Computed values

Calculations on orthorhombic CaAg$_{2}$GeS$_{4}$ (I222, no. 23) with r2SCAN yield a hole effective mass (harmonic mean over directions) of 0.408 mₑ.
Calculations on a substitutional vanadium impurity at the Co site in CsCl-type cobalt monosilicide (substitution level 1/16) with r2SCAN yield a DOS within ~0.4 eV of E$_{F}$ of 0.264 states/eV per atom, a spin polarization near E$_{F}$ of 0.46 %, a total spin magnetic moment of the cell of 11.81 Bohr magnetons and a largest single-site spin moment (m$_{max}$) of 0.955 Bohr magnetons.
With PBEsol, we obtain for tetragonal tin(IV) oxide (P4$_{2}$/nmc, no. 137) an average volume per atom of 11.4 Å³ per atom. Experiment gives SnO2 (P42/mnm) a volume of 11.92 Å³/atom (diffraction).
Calculations on the (010) surface of WAs2 (Cmc21) (11.7 Å film) with LDA yield a DOS within ~0.2 eV of E$_{F}$ of 0.451 states/eV per atom.
With r2SCAN, we obtain for the (11-20) surface of RuIr3 (R-3m) (8.1 Å film) an avg. NN distance r$_{NN}$ of 2.586 angstrom, a film thickness measured between the outermost atomic centers of 6.541 angstrom and a smallest interatomic separation of 2.550 angstrom.
With r2SCAN, we obtain for a substitutional S impurity at the O site in cubic La$_{3}$AlO (Pm$\bar{3}$m, no. 221) (substitution level 1/8) a DOS within ~0.4 eV of E$_{F}$ of 0.671 states/eV per atom.
With PBEsol0, we obtain for triclinic K$_{3}$H$_{2}$GeNO$_{3}$ (P$\bar{1}$, no. 2) a theoretical widest band gap in the vicinity of the Fermi level of 5.553 eV and a theoretical energy separation between the highest filled and lowest empty states of 5.553 eV.
Calculations on a neutral interstitial C atom in rhombohedral Hf$_{5}$Al$_{2}$N$_{3}$ (R$\bar{3}$m, no. 166) (40-atom supercell, elemental reference states) with r2SCAN yield a formation enthalpy of 0.75 eV.